Calculated properties

- B1 NaCl, uniaxially strained by +2% along [001]: MS2 (remark: without LO-TO splitting) highest zone-center phonon 180 cm⁻¹; vs expt.: NaCl (Fm-3m): highest zone-centre phonon = 164 cm⁻¹ (film, far-infrared transmission)
- α-Pt₂Si, ε_biax = -0.5% in the (001) plane: DFT (r2SCAN) density of states within about 0.2 eV of the Fermi level 0.231 states/eV per atom, mean Fermi velocity 11.44 10⁵ m/s, energy relative to the unstrained cell 0.827 meV/atom, mean in-plane stress, positive in tension -1.714 GPa
- ordered Sn₀.₅Si₁.₅Ge₃Pb (P31m), ε_biax = -0.8% in the (0001) plane: DFT-PBEsol energy relative to the unstrained cell 1.412 meV/atom, mean in-plane stress, positive in tension -1.128 GPa
- NaLiNi₂F₇ (C2/m): PBE+U formation energy -2.44 eV per atom
- hexagonal diamond Sn (P63/mmc): DFT (r2SCAN) volume 35.3 Å³ per atom; vs expt.: Sn (I41/amd): volume = 27.05 Å³/atom (diffraction)
- omeiite (OsAs2) (Pnnm): GW (G₀W₀@PBE) calculated band gap 1.01 eV; vs expt.: optical gap = 0.9 eV (298 K, approximate, diffuse reflectance)
- LuBiAl₂O₆ (P4/mmm): DFT-PBEsol (remark: doubtful) hole mass (harmonic mean over directions) 1.051 m_e
- MgCdHfGeO₆ (R3): SevenNet-0 (machine-learned potential) formation energy -2.31 eV per atom
- FeCoB (Ima2), +1.5% biaxial strain in the (001) plane: DFT (LDA) volume 8.4 Å³ per atom
- PdAuSn₈ (C222), ε_biax = -0.75% in the (001) plane: PET-OMat-S (machine-learned potential) volume 25.5 Å³ per atom
- B2 HfPt: DFT (r2SCAN) density of states within about 0.2 eV of the Fermi level 0.721 states/eV per atom
- Pd₄AuAgSn₄ (Pm): optB88-vdW density of states within about 0.2 eV of the Fermi level 0.341 states/eV per atom
- alpha-quartz SiO2 (P3221): DFT-PBE (remark: doubtful: it includes the strain energy of another functional's geometry) energy relative to the C2221 structure 8.47 meV/atom
- RhAuBi₄ (I422): MACE-MPA-0 (machine-learned potential) lowest optical phonon at the zone centre (negative if imaginary) 19.00 cm⁻¹
- ZnCr₂O₄ (I4₁/amd): DFT (LDA) (remark: doubtful: it includes the strain energy of another functional's geometry) formation energy -2.16 eV per atom; vs expt.: ZnCr2O4 (Fd-3m): formation enthalpy = -1548.1 kJ/mol (298 K)
- ordered Ta₀.₅Nb₀.₅O₂ (Cmmm): PW91 density of states within about 0.2 eV of the Fermi level 0.502 states/eV per atom
- Dy₃CoBi₅ (P6₃/mcm): DFT-PBE volume 27.0 Å³ per atom
- LaCuOSe (P4/nmm), ε_biax = -1% in the (110) plane: r²SCAN+D3(BJ) electron effective mass 0.54 electron masses
- monoclinic HfO₂ (P2₁/c): r²SCAN+D3(BJ) formation energy -3.84 eV per atom; vs expt.: formation enthalpy = -1144 kJ/mol (monoclinic)
- VMnB₄ (Pmmm), ε_biax = +2.4% in the (100) plane: MACE-MPA-0 (machine-learned potential) volume 7.9 Å³ per atom
- GeSi₂O₆ (C2), ε_biax = -0.5% in the (001) plane: DFT-PBE longest distance from Ge to its first shell of neighbours 1.754 Å, strain normal to the (001) plane 0.183 %
- MoCo₃ (Pm3̄m), at the lattice parameters of NbCo₃: DFT (LDA) density of states within about 0.2 eV of the Fermi level 1.012 states/eV per atom, mean Fermi velocity 2.206 10⁵ m/s, largest spin moment on one atom 0.000 μB
- Zr₂AlC MAX phase: DFT-PBE (remark: doubtful: it includes the strain energy of another functional's geometry) formation energy -0.70 eV per atom
- CuAlO₂ (P4mm): DFT-PBEsol (remark: without LO-TO splitting) highest zone-center phonon 830 cm⁻¹; vs expt.: CuAlO2 (delafossite, R-3m): highest zone-centre phonon = 767 cm⁻¹ (powder, Raman spectroscopy)
- ZrGe2SiO8 (Cmmm): MACE-MPA-0+D3(BJ) (machine-learned potential) volume 9.9 Å³ per atom
- FeCoPtNi (Pmmm), shear strain of +4.5% between the [010] and [100] directions: SCAN magnetic moment 1.50 μB per atom; vs expt.: unstrained FeCoPtNi (alloy, Fm-3m): saturation moment per atom = 1.452 μB (50 K, isothermal magnetization)
- 1T-NiTe₂, ε_biax = -1% in the (0001) plane: DFT (LDA) volume 21.6 Å³ per atom; vs expt.: unstrained NiTe2 (P-3m1): volume = 22.94 Å³/atom (diffraction)
- ZrSi3O8 (Fmm2), -1.5% biaxial strain in the (100) plane: rigid-ion Morse (force field) volume 20.9 Å³ per atom
- InN (F4̄3m): LAK volume 16.2 Å³ per atom; vs expt.: InN (P63mc): volume = 15.39 Å³/atom (diffraction)
- In₂Al₄NSb₅ (P3m1): DFT-PBEsol density 4.813 g/cm³, mean distance to the nearest neighbour 2.516 Å, lattice constant a 4.269 Å, lattice constant c 21.00 Å, mean distance from the Al site to its first shell of neighbours 2.547 Å
- MoZrS₄ (Cmmm), under an applied pressure of 3 GPa: DFT (LDA) density of states within about 0.2 eV of the Fermi level 0.735 states/eV per atom
- hexagonal CdS: PBE+D4 hole mass (harmonic mean over directions) 0.339 m_e; vs expt.: hole mass = 0.8 m_e (300 K)